Calculations on MnNa3H6 [R-3] (-3.6% biaxial strain in the (11-20) plane, other dimensions held) with DFT-r2SCAN yield a net spin moment of 0.20 μB/atom.
Calculations on FeCo$_2$AlC [P4/mmm] (under biaxial strain of +1% in the (100) plane) with WC yield a net spin moment of 0.22 μB/atom.
Calculations on Cr$_3$Co$_4$Ge$_2$ [P$\bar{3}$m1] with DFT-r2SCAN yield a net spin moment of 0.99 μB/atom.
Calculations on K2MnI5Br [I4mm] with DFT-PBEsol yield a net spin moment of 0.34 μB/atom.
With DFT-r2SCAN, we obtain for SrMn2Sb2 [P-3m1] (+2% biaxial strain in the (0001) plane) (remark: not the ground state; doubtful: it relaxed to a cell whose proportions differ from the given one's by over 8%) a net spin moment of 1.99 μB/atom.
With HISS, we obtain for Ba$_2$SrMnReO$_8$ [R3m] a net spin moment of 0.31 μB/atom.
With DFT-PBEsol, we obtain for TiAu3In2 [P4/mmm] a net spin moment of 0.14 μB/atom.
With DFT-HSE06, we obtain for rhombohedral AuCrS2 [No. 166] a net spin moment of 0.00 μB/atom.
Calculations on Fe$_7$Al$_2$ [P$\bar{3}$m1] with rev-vdW-DF2 yield a net spin moment of 1.66 μB/atom.
Calculations on Gd$_3$RbNa$_2$S$_6$ [C2/m] with DFT-PBEsol yield a net spin moment of 1.75 μB/atom.
Calculations on eta-Mn$_3$N$_2$ (-1.6% strain applied along the [001] axis) with DFT (LDA) yield a net spin moment of 0.00 μB/atom.
With DFT-PBEsol, we obtain for NbCoNiAl [F$\bar{4}$3m] (P = 6 GPa) a net spin moment of 0.17 μB/atom.
Experimentally, unstrained LaFeO3 (orthorhombic perovskite, Pnma) has a saturation moment per atom of 0.0088 μB (single crystal, in a saturating field, weak ferromagnetic moment of canted antiferromagnet, bulk). With DFT-HSE06, we obtain for rhombohedral LaFeO$_3$ (under biaxial strain of +1.2% in the (0001) plane) a net spin moment of 1.00 μB/atom.
Calculations on AgCuAsO$_4$ [I$\bar{4}$] (+1.5% [100]/[001] shear strain) with DFT-r2SCAN yield a net spin moment of 0.14 μB/atom.
With PBEsol+SOC, we obtain for SrCrF6 [P312] a net spin moment of 0.25 μB/atom.
With DFT-r2SCAN, we obtain for FeTaO$_4$ [F222] a net spin moment of 0.00 μB/atom.
Calculations on Sc$_2$MnFeAu$_8$ [I4/mmm] with PBEsol+SOC yield a net spin moment of 0.60 μB/atom.
With DFT (LDA), we obtain for FePdRhGe [F$\bar{4}$3m] a net spin moment of 0.80 μB/atom.
With MS-B86bl, we obtain for HfMnAu4 [P4/mmm] (at 4 GPa) a net spin moment of 0.69 μB/atom.
With BEEF-vdW, we obtain for CuAgCoBr4 [I-4] a net spin moment of 0.43 μB/atom.
With r2SCAN+rVV10, we obtain for MnHfH6 [R-3m] a net spin moment of 0.12 μB/atom.
With DFT-HSE06, we obtain for ordered W$_{0.5}$Mo$_{0.5}$Co [Cmmm] (lattice parameters set to TaMoCo$_2$ values) a net spin moment of 0.97 μB/atom.
Calculations on ErScO2 [R-3m] with DFT-PBEsol yield a net spin moment of 0.68 μB/atom.
With DFT (LDA), we obtain for WVS4 [Amm2] (on the lattice of NbWS4) a net spin moment of 0.10 μB/atom.
Calculations on MnV$_2$ [I4$_1$/amd] with DFT-PBEsol yield a net spin moment of 0.51 μB/atom.
Calculations on IrNi$_5$ [Cmmm] with DFT-PBEsol yield a net spin moment of 0.53 μB/atom.
Calculations on PtNi4 [I4/m] (-4.5% uniaxial strain along [110]) with DFT-PBEsol yield a net spin moment of 0.57 μB/atom.
With DFT-HSE06, we obtain for FeVO$_4$ [F222] a net spin moment of 0.00 μB/atom.
Calculations on Mn2AgAl3 [P4/mmm] with DFT-r2SCAN yield a net spin moment of 0.87 μB/atom.
Calculations on Fe$_2$Zn$_2$OSe$_3$ [C222] with DFT-HSE06 yield a net spin moment of 0.00 μB/atom.
As measured, CrNiP (Pnma) has a net moment of 0.272 μB/atom (with 9.7% by weight of a second CrNiP phase, at 4.2 K, from an Arrott plot of magnetisation, on a polycrystal). With DFT-HSE06, we obtain for CrNiP [P$\bar{6}$2m] a net spin moment of 1.03 μB/atom.
Calculations on CaVZnF$_6$ [P312] with PBEsol+SOC yield a net spin moment of 0.33 μB/atom.